DFT results

formula & symmetry & system & experimental value & functional & remark & result \\
\hline
AgCoPO4 & #2 & neutral oxygen vacancy, oxygen chemical potential at its upper limit & - & r2SCAN+U & - & defect formation energy 4.24 eV \\
Rb2BaNb2O7 & #139 & - & - & r²SCAN & - & atomic volume 15.5 Å^3/atom \\
In2Zr3Te6 & #12 & - & - & r2SCAN+rVV10 & - & shear modulus of elasticity 24 GPa; elastic modulus (E) 59 GPa \\
Zn2SiSe4 & #121 & - & - & an optimally tuned hybrid (PBE-based) & - & tuned SR EXX fraction 34.0 %; spread of the Wannier function used for tuning 2.43 Å² \\
Cu6CdGeS8 & #216 & - & - & HSE & - & enthalpy of formation -0.28 eV atom⁻¹ \\
W2Mo & #139 & slab: large & - & r²SCAN & - & r²SCAN ΔE_ads(F) -1.334 eV \\
La32PN31 & #221 & - & - & HSE & - & calculated bandgap energy 0.67 eV \\
Pb2MgO5 & #63 & - & - & HSE & - & electron complexity factor (HSE06) 1; smallest principal electron effective mass (HSE06) 0.22 m_e; me* (HSE06, heaviest direction) 0.26 m_e; smallest HSE06-calculated vertical energy difference between the electron band and the next band near the CB edge 2.04 eV; assured HSE06 conduction-band complexity factor 1; assured conduction-band density of states effective mass at the HSE06 level 0.23 m_e \\
Ti2Rh & #139 & - & - & r²SCAN & - & atomic volume 15.2 Å^3/atom \\
NaCa4Ti4TaSi5O25 & P1 & - & - & r2SCAN+U & - & shear modulus of elasticity 73 GPa; elastic modulus (E) 184 GPa \\
Rb3InSb2 (110) surface & #72 & - & - & r2SCAN+rVV10 & - & E_surf 0.30 J/m^2 \\
post-perovskite MgGeO3 & Cmcm & interstitial O & - & the study of a defect (r2SCAN, against HSE06's band edges) & - & defect formation energy at mid-gap under the most favorable growth conditions 3.28 eV; interstitial E_f at EF = Eg/2 (elemental chemical potential) 2.18 eV \\
Mg2P2Se6 & R-3 & - & volume = 23.91 Å³/atom (diffraction) & HSE06+D3 & - & atomic volume 22.4 Å^3/atom \\
TaMoB & Cmcm & - & - & r²SCAN & - & shear modulus of elasticity 178 GPa; elastic modulus (E) 442 GPa \\
Cs2HgSiTe4 (110) surface & #121 & - & - & r2SCAN+rVV10 & - & E_surf 0.25 J/m^2 \\
Li2CdSnS4 & Pmn21 & - & - & a calculation of effective masses (r2SCAN on HSE06+D3's structure, without spin-orbit coupling) & - & m*_DOS,e 0.30 m_e; hole DOS mass 2.99 m_e; avg. mh* 1.76 m_e; minimum interband spacing to the next-higher band over near-edge electron states 0.48 eV; minimum directional electron effective mass 0.24 m_e; electron effective mass in the heaviest direction 0.36 m_e \\
CuAlOTe & #129 & - & - & HSE & - & ρ 6.34 g/cm³; energy above the lowest-energy combination of other phases 489 meV/atom \\
NaCa7Sn4Se16 & #12 & - & - & HSEsol & - & total magnetic moment per atom 0.00 μB per atom \\
YScAl (021) surface & #63 & - & - & r²SCAN & - & work function Φ 2.86 eV \\
CrB-type scandium monosilicide (010) surface & - & - & - & r²SCAN & on (010), next to Sc & r2SCAN dissociative adsorption energy of NH3 (adjacent fragments) -1.17 eV \\
CaLa2SnO6 (0001) surface & #146 & - & - & r²SCAN & may be polar & E_surf 1.08 J/m^2 \\
TiSnS3 & #62 & - & - & evGW0 from r2SCAN & - & minimum direct band gap (evGW0) 1.14 eV \\
pyrochlore yttrium dititanate & - & - & - & r²SCAN & - & calculated direct band gap 3.30 eV \\
BaTa2Nb2O6 (001) surface & #123 & - & - & r²SCAN & - & work function Φ 2.00 eV \\
BaSiF6 (barium hexafluorosilicate) & #216 & - & - & r²SCAN & - & total magnetic moment per atom 0.00 μB per atom \\
ilmenite-type magnesium metastannate & - & - & - & r2SCANh & - & enthalpy of formation -2.31 eV atom⁻¹ \\
Cd5OS4 & #82 & - & - & HSE06+D3 & - & calculated direct band gap 1.79 eV; calculated fundamental gap including spin–orbit effects 1.77 eV; ρ 5.23 g/cm³; energy above the lowest-energy combination of other phases 37 meV/atom \\
Sc4Ni3Ru & #229 & - & - & r²SCAN & - & ρ 6.01 g/cm³; energy above the lowest-energy combination of other phases 6 meV/atom; E_coh 5.06 eV atom⁻¹; total DOS at the Fermi energy 0.59 per eV per atom \\
RuAsSe & #14 & - & - & r²SCAN & - & enthalpy of formation -0.49 eV atom⁻¹ \\
Cs4ZrTe4 & P42/nmc & - & - & HSE & - & calculated bandgap energy 3.02 eV \\
NiCu4Al5 (001) surface & #12 & non-spin-polarized & - & r²SCAN & - & E_surf 1.64 J/m^2 \\
Sn7W8TcO32 & C2 & - & - & r²SCAN & - & maximum local moment m_max 3.19 μB; μ0M 0.00 T; E(lowest non-FM order) − E(FM) -1 meV per magnetic atom \\